{"formula": "ilmenite-type zinc tin trioxide", "sg": "R-3, No. 148", "case": "+1.5% (0001) biaxial strain", "xc": "PBEsol", "energy difference ΔE with respect to the unstrained lattice [meV per atom]": 5.310, "mean in-plane stress (negative in compression) [GPa]": 5.089}
{"formula": "CdF2 (cadmium difluoride)", "sg": "P3121, No. 152", "xc": "PBEsol", "volume per atom [A^3/atom]": 13.0, "experiment": "CdF2 (Fm-3m): volume = 13.03 Å³/atom (diffraction)"}
{"formula": "Fe5 La1 Sn1", "sg": "P63/mmc, No. 194", "xc": "PBE", "volume per atom [A^3/atom]": 15.9}
{"formula": "MoSeTe", "case": "sheet, +1.5% uniaxial strain in its plane, at right angles to a shortest lattice vector", "xc": "revPBE", "remark": "doubtful", "CBM depth below vacuum [eV]": 4.26}
{"formula": "NiMn2SnO6", "sg": "R3", "case": "+1.5% biaxial strain in the (0001) plane", "xc": "PBE", "largest atomic spin magnetic moment [μB]": 3.995, "energy difference ΔE with respect to the unstrained lattice [meV per atom]": 3.980, "mean in-plane stress (negative in compression) [GPa]": 4.158}
{"formula": "Cd1 Mg3 Ni2 Te6", "sg": "Pm, No. 6", "xc": "PBE", "enthalpy of formation [eV/atom]": -0.42}
{"formula": "Nb1 Si4 Ta1", "sg": "P2, No. 3", "xc": "MACE-MPA-0 (machine-learned potential)", "Voigt–Reuss–Hill shear modulus [GPa]": 149.2, "Young's modulus E in the Hill approximation [GPa]": 370.9, "Hill-averaged Poisson ratio": 0.243, "longitudinal sound velocity vl (polycrystalline) [km s⁻¹]": 7.741, "transverse wave speed cT in a polycrystalline solid [km s⁻¹]": 4.508, "Debye temperature (elastic) [K]": 609.7}
{"formula": "Cd1 Mg6 O8 Zn1", "sg": "C2/m, No. 12", "case": "under uniaxial strain of +2.25% in the [100] direction", "xc": "PBE", "lattice parameter along the a axis [Å]": 20.66, "length of lattice vector b [Å]": 3.040, "c [Å]": 5.292, "density ρ [g cm⁻³]": 4.537, "⟨dNN⟩ [Å]": 2.139, "minimum first-shell distance around Zn [Å]": 2.194}
{"formula": "elpasolite Cs2NaBiF6", "xc": "PBE0@PBE", "theoretical lowest direct bandgap [eV]": 7.356}
{"formula": "Ba2 O9 Sr1 Ti3", "sg": "Amm2, No. 38", "xc": "PBEsol", "remark": "doubtful", "hole eff. mass (directional harmonic avg.) [m_0]": 1.173}
{"formula": "Ca2NF", "sg": "P-3m1", "xc": "PBEsol", "remark": "without LO-TO splitting", "highest Γ-point phonon frequency [1/cm]": 520}
{"formula": "Nb1 S1 Se3 W1", "sg": "P3m1, No. 156", "case": "-0.5% (0001) biaxial strain", "xc": "PBE+D3(BJ)", "volume per atom [A^3/atom]": 19.6}
{"formula": "YF3 (yttrium(III) fluoride)", "sg": "Pnma, No. 62", "xc": "HSE06@PBE", "theoretical band gap Eg [eV]": 10.03}
{"formula": "Nb1 O4 Ta1", "sg": "Cmmm, No. 65", "case": "4 GPa", "xc": "PBE", "lattice parameter along the a axis [Å]": 7.000, "length of lattice vector b [Å]": 7.008, "c [Å]": 2.889, "density ρ [g cm⁻³]": 7.918, "⟨dNN⟩ [Å]": 2.016}
{"formula": "Al3 Cu1", "sg": "C2/m, No. 12", "xc": "r2SCAN", "volume per atom [A^3/atom]": 14.7}
{"formula": "Nb1 Pt1 S4", "sg": "P2/m, No. 10", "case": "in the NbPtSe4 lattice", "xc": "r2SCAN+D3(BJ)", "theoretical band gap Eg [eV]": 0.00}
{"formula": "In3 N8 Sc5", "sg": "P3m1, No. 156", "xc": "HSE06", "theoretical lowest direct bandgap [eV]": 1.849}
{"formula": "Se2 Te2 V1 W1", "sg": "P3m1, No. 156", "xc": "LDA", "total magnetic moment per atom [μB per atom]": 0.13}
{"formula": "LaVTaO6", "sg": "P312", "xc": "r2SCAN", "remark": "doubtful: it includes the strain energy of another functional's geometry", "enthalpy of formation [eV/atom]": -3.21}
{"formula": "GeBiSbTe4", "case": "sheet", "xc": "GLLB-SC", "hole eff. mass (directional harmonic avg.) [m_0]": 0.432}
{"formula": "S (elemental sulfur)", "sg": "Pm-3m, No. 221", "xc": "SCAN", "volume per atom [A^3/atom]": 17.0, "experiment": "S (Fddd): volume = 25.52 Å³/atom (diffraction)"}
{"formula": "Mo2 S1 Se2 Te5 W2", "sg": "Cm, No. 8", "case": "-1.2% (100) biaxial strain", "xc": "rVV10", "hole eff. mass (directional harmonic avg.) [m_0]": 1.762, "energy difference ΔE with respect to the unstrained lattice [meV per atom]": 3.550, "mean in-plane stress (negative in compression) [GPa]": -1.992}
{"formula": "Cl2 Ni1 O8", "case": "2D sheet, -0.5% equibiaxial in-plane strain", "xc": "PBEsol", "valence band maximum below the vacuum level [eV]": 7.70}
{"formula": "CrNbCSi", "sg": "R3m", "xc": "PBEsol", "enthalpy of formation [eV/atom]": -0.29}
{"formula": "Ti2S3Se", "sg": "P3m1", "xc": "LDA", "enthalpy of formation [eV/atom]": -1.41}
{"formula": "Nb1 O5 Ta1", "sg": "Cm, No. 8", "xc": "HSE06@PBE", "theoretical lowest direct bandgap [eV]": 4.751}
{"formula": "MgBi2TiO6", "sg": "R-3", "xc": "MACE-MPA-0 (machine-learned potential)", "remark": "without LO-TO splitting", "highest Γ-point phonon frequency [1/cm]": 658}
{"formula": "hcp Zn", "sg": "P63/mmc", "xc": "PBE", "density of states N(E) averaged over approximately EF ± 0.2 eV [states/eV per atom]": 0.197, "free-carrier plasma energy averaged over all directions [eV]": 9.065, "ħω_p,ab [eV]": 8.712, "ωp ∥ c [eV]": 9.733, "product of resistivity and electron mean free path, averaged over directions [10⁻¹⁶ Ω m²]": 9.410, "ρ0λ within the basal plane [10⁻¹⁶ Ω m²]": 9.842, "experiment": "plasma energy = 10.01 eV, plasma energy = 10 eV"}
{"formula": "Co2 Ni5 Pt1", "sg": "P4/mmm, No. 123", "xc": "AM05", "density of states N(E) averaged over approximately EF ± 0.2 eV [states/eV per atom]": 1.455, "spin polarization around the Fermi energy [%]": -75.38, "largest atomic spin magnetic moment [μB]": 1.748}
{"formula": "Hf3 S4 Se2", "sg": "P-1, No. 2", "xc": "PBE+D3(BJ)", "volume per atom [A^3/atom]": 22.5}
{"formula": "Hf2 K1 La1 O6", "sg": "Amm2, No. 38", "case": "4 GPa", "xc": "PBE", "theoretical lowest direct bandgap [eV]": 3.805}
{"formula": "spinel tritin tetranitride", "sg": "Fd-3m, No. 227", "xc": "PBE", "density ρ [g cm⁻³]": 7.166, "⟨dNN⟩ [Å]": 2.147, "lattice parameter along the a axis [Å]": 9.142, "mean distance between the Sn site and its first-shell neighbors [Å]": 2.185, "experiment": "density = 7.42 g/cm³ (γ, spinel), a = 9.037 Å (powder, neutron diffraction)"}